First-principles data

LaScPt2Ga2 (P-3m1) by PET-MAD-S 1.6 (machine-learned potential) => V/N 19.9 Å^3/atom
SnGeSe4 (P-42c) by PET-MAD-S 1.6 (machine-learned potential) => V/N 29.3 Å^3/atom
orthorhombic CuGeO3 by r2SCAN+D3(BJ) (remark: not the ground state) => V/N 11.7 Å^3/atom; vs measured: volume = 11.95 Å³/atom (diffraction)
CaV2PdO8 (P-3) by r2SCAN+D3(BJ)-ATM => V/N 12.9 Å^3/atom